Calculated properties

Within SevenNet-l3i5 (machine-learned potential), L21 Co2FeAl (-3.6% axial strain in the [001] direction) is found to have a volume per atom of 11.5 Å^3/atom.

Ti4GaC2Se (P-6m2, no. 187) was studied in DFT-r2SCAN, where its e-ph resistivity at room temperature (I ∥ ab) equals 16.64 μΩ·cm, its phonon contribution to the c-axis resistivity at room temperature equals 37.00 μΩ·cm, its electron-phonon coupling constant λ equals 0.184 and its electron MFP at room temperature equals 12.01 nm.

Within r2SCAN+D3(BJ), Cs3AuI2 (I4/mmm, no. 139) (fixed Rb3AuI2 cell) is found to have a mean electronic dielectric constant ε_∞ of 3.293, a polarization-averaged long-wavelength refractive index of 1.815 and an extraordinary minus ordinary refractive index of -0.004.

LaSn2 (P-3m1, no. 164) was studied in DFT (LDA), where its volume per atom equals 28.3 Å^3/atom.

TiRuAl2 (Fm-3m, no. 225) was studied in DFT (LDA), where its net magnetization equals 0.00 Bohr magnetons per atom.

MoNi (P4/mmm) (on the lattice of MoIr) was studied in DFT-r2SCAN, where its degree of spin polarisation around E_F equals 27.89 % and its highest spin magnetic moment among all atomic sites equals 0.614 Bohr magnetons.

PdNiSn4 (P4/mmm, no. 123) was studied in MACE-MPA-0 (machine-learned potential), where its formation energy from the elements equals -0.27 eV atom⁻¹.

Within HSEsol, ZrFeRhGa (F-43m) (+1.5% biaxial strain in the (001) plane) is found to have a lowest ω_opt(Γ) (< 0 if imaginary) of 187.6 cm⁻¹.

Within SevenNet-l3i5 (machine-learned potential), Li4HfPtO6 (C2, no. 5) is found to have an aggregate shear-wave velocity V_S of 2.371 km s⁻¹ and a Debye temperature Θ_D from the average sound velocity of 366.8 K.

Within DFT-r2SCAN, V2MoRu (Fm-3m, no. 225) (fixed Nb2MoRu cell) (remark: doubtful) is found to have an average band velocity magnitude at E_F of 2.303 10⁵ m/s.

Within DFT (LDA), BaCaAuAg (F-43m, no. 216) is found to have a N(E) within ~0.2 eV of E_F of 0.631 states/eV per atom and an average band velocity magnitude at E_F of 5.274 10⁵ m/s.

Within SevenNet-0 (machine-learned potential), Zr3Hf2AlC2 (P3m1, no. 156) is found to have a lowest ω_opt(Γ) (< 0 if imaginary) of 38.10 cm⁻¹.

Bi4SeTe5 (R-3m, no. 166) was studied in DD-r2SCANH, where its calculated direct gap E_g,dir equals 0.696 eV.

Nb8Ta3W (C2/m) was studied in SevenNet-l3i5 (machine-learned potential), where its G_Hill equals 21.52 GPa, its isotropic Young's modulus in the Voigt–Reuss–Hill (VRH) scheme equals 62.24 GPa, its highest zone-center phonon frequency of the computed cell equals 208.7 cm⁻¹, its energy relative to the composition-weighted average of Nb2W and Nb2Ta in their I4/mmm forms equals 7.457 meV atom⁻¹, its Voigt-Reuss-Hill Poisson ratio ν_VRH equals 0.446 and its isotropic aggregate V_P equals 4.449 km s⁻¹.

Within WC, CsHTe3 (P21, no. 4) is found to have a volume per atom of 36.2 Å^3/atom.

Within BEEF-vdW, A15 V3Ir (+3% axial strain in the [001] direction) is found to have a volume per atom of 13.9 Å^3/atom. In the lab, unstrained V3Ir (Pm-3n) shows a volume of 13.70 Å³/atom (diffraction).